* cubic SrCl2, at the r2SCAN+D4 geometry: r²SCAN (remark: of the electrons alone, at long wavelengths) n 1.67, birefringence Δn 0.000; vs measured: refractive index = 1.65 (at 589 nm)
* stibnite Sb2S3 (space group Pnma, orthorhombic), at the r2SCAN+D4 geometry: r²SCAN (remark: of the electrons alone, at long wavelengths) n 3.30, birefringence Δn 0.918; vs measured: refractive index = 4.49 (stibnite, at 589.3 nm, lower of two directional values), size of the birefringence = 0.37 (stibnite, single crystal, at 431 nm, difference of two measured principal indices)
* ceria (CeO2), at the r2SCAN geometry: HSE06 (remark: on the structure from r²SCAN, of the electrons alone, at long wavelengths) n 2.39, birefringence Δn 0.000; vs measured: refractive index = 2.2 (fluorite, infrared)
* rutile MnF2 (space group P42/mnm), on the r2SCAN+U structure: r2SCAN+U with independent particles and r2SCAN+U's gap, at 589 nm n 1.55, birefringence Δn 0.0243; vs measured: refractive index = 1.476 (rutile, single crystal), size of the birefringence = 0.029 (at 632 nm)
* corundum-type Mg4Ta2O9 (space group P-3c1), on the r2SCAN+rVV10 structure: r²SCAN (remark: of the electrons alone, at long wavelengths) n 1.90, birefringence Δn 0.0200
* stolzite (WPbO4), at the r2SCAN geometry: r2SCAN with independent particles and HSE06's gap, at long wavelengths n 2.17, birefringence Δn 0.0577; vs measured: refractive index = 2.269 (stolzite, at 589 nm), size of the birefringence = 0.08 (stolzite, at 589 nm)
* PbCuAsS3 (space group Pmn21): revPBE (remark: of the electrons alone, at long wavelengths) n 2.90, birefringence Δn 0.112
* calciotantite (Ta4CaO11): PBE+D3 (remark: of the electrons alone, at long wavelengths) n 2.27, birefringence Δn 0.0661
* zincblende ZnSe: BLYP (remark: of the electrons alone, at long wavelengths) n 2.78, birefringence Δn 0.000; vs measured: refractive index = 2.66 (at 588 nm)
* siderite (FeCO3) (space group R-3c, rhombohedral): BLYP (remark: of the electrons alone, at long wavelengths) n 2.31, birefringence Δn 0.443; vs measured: refractive index = 1.79 (siderite, at 589 nm, mean of principal indices), size of the birefringence = 0.242 (siderite, at 589 nm)
* diamond cubic Si (space group Fd-3m, cubic): PBEsol (remark: of the electrons alone, at long wavelengths) n 3.65, birefringence Δn 0.000; vs measured: refractive index = 3.42 (infrared)
* alpha-FeLiPO4: HSEsol (remark: of the electrons alone, at long wavelengths) n 1.72, birefringence Δn 0.00952; vs measured: refractive index = 1.696 (triphylite, at 589 nm, least principal value), size of the birefringence = 0.008 (triphylite)
* celestine (SrSO4): PBE (remark: of the electrons alone, at long wavelengths) n 1.66, birefringence Δn 0.0106; vs measured: refractive index = 1.622 (celestine), size of the birefringence = 0.009 (celestite, single crystal, at 589 nm)
* CoRbF3 (space group Pm-3m, cubic), structure relaxed with r2SCAN+rVV10: PBEsol+U (remark: on the structure from r²SCAN+rVV10, of the electrons alone, at long wavelengths) n 1.64, birefringence Δn 0.000; vs measured: refractive index = 1.504 (powder, at 589 nm, grain immersion)
* cubic BaSnO3 (space group Pm-3m): B3LYP (remark: of the electrons alone, at long wavelengths) n 2.04, birefringence Δn 0.000; vs measured: refractive index = 1.92 (cubic perovskite, single crystal, at 1800 nm)
* CuGd2BaO5 (space group Pnma, orthorhombic): PBE+D3 (remark: of the electrons alone, at long wavelengths) n 2.62, birefringence Δn 0.506
* rock-salt AgBr (space group Fm-3m), on the r2SCAN structure: r2SCAN with independent particles and HSE06's gap, at long wavelengths n 2.24, birefringence Δn 0.000; vs measured: refractive index = 2.253 (bromargyrite (halite type), at 589 nm)
* rock-salt SnTe (space group Fm-3m): HSEsol (remark: of the electrons alone, at long wavelengths) n 7.28, birefringence Δn 0.000; vs measured: refractive index = 6.5
* YGG (Ga5Y3O12): r2SCANh (remark: of the electrons alone, at long wavelengths) n 1.92, birefringence Δn 0.000; vs measured: refractive index = 1.916 (at 1086.7 nm, minimum deviation)
* Bi4Si3O12 (space group I-43d, cubic): HSEsol (remark: of the electrons alone, at long wavelengths) n 1.94, birefringence Δn 0.000; vs measured: refractive index = 2.05 (eulytine, at 589 nm)
* spinel MoAg2O4: B3LYP (remark: of the electrons alone, at long wavelengths) n 2.01, birefringence Δn 0.000
* rock-salt SrSe (space group Fm-3m): revPBE (remark: of the electrons alone, at long wavelengths) n 2.24, birefringence Δn 0.000; vs measured: refractive index = 2.22 (at 589 nm)
* orthorhombic CuGeO3: PBEsol (remark: of the electrons alone, at long wavelengths) n 2.46, birefringence Δn 0.945
* spinel WNa2O4, at the r2SCAN+D4 geometry: r²SCAN (remark: of the electrons alone, at long wavelengths) n 1.66, birefringence Δn 0.000; vs measured: refractive index = 1.679 (powder, at 589 nm, grain immersion)
* CdO (space group Fm-3m): HSEsol (remark: of the electrons alone, at long wavelengths) n 2.28, birefringence Δn 0.000; vs measured: refractive index = 2.49 (monteponite (halite type), at 589 nm)
* Sr3Ga3TaSi2O14 (space group P321): r²SCAN (remark: of the electrons alone, at long wavelengths) n 1.79, birefringence Δn 0.0580
* CdI2-type CoBr2: BLYP (remark: it relaxed far from the starting structure; of the electrons alone, at long wavelengths) n 1.92, birefringence Δn 0.841
* N6H24Sb4S3O12F12 (space group P3, trigonal): B3LYP (remark: it relaxed far from the starting structure; of the electrons alone, at long wavelengths) n 1.52, birefringence Δn 0.0100
* In2CdS4 (space group Fd-3m, cubic): r²SCAN (remark: of the electrons alone, at long wavelengths) n 2.51; vs measured: refractive index = 2.55
* Nb3LiO8 (space group P21/c, monoclinic): revPBE+D3 (remark: of the electrons alone, at long wavelengths) n 2.36, birefringence Δn 0.112
* chalcopyrite ZnGeP2 (space group I-42d), on the r2SCAN+D4 structure: r²SCAN (remark: of the electrons alone, at long wavelengths) n 3.24, birefringence Δn 0.0379; vs measured: refractive index = 3.09 (chalcopyrite), size of the birefringence = 0.04 (at 10600 nm)
* perovskite ZrBaS3: PBEsol (remark: of the electrons alone, at long wavelengths) n 3.19, birefringence Δn 0.0441